First-principles data

We ran r2SCAN on Au$_3$Pd in I4/mmm and found that its formation energy is -0.09 eV/atom. In experiments on Au3Pd (alloy, Fm-3m), the formation enthalpy is -32 kJ/mol, or -0.082 eV/atom (298 K, direct reaction calorimetry).
We ran r2SCAN on BFO$_3$Pb$_2$ in R3 and found that its formation energy is -2.00 eV/atom.
We ran HSE06 on AgOCN in P21/m and found that its theoretical least direct gap is 4.60 eV.
We ran r2SCAN on LuNiSi in Pnma and found that its net magnetic moment is 0.00 μB/atom.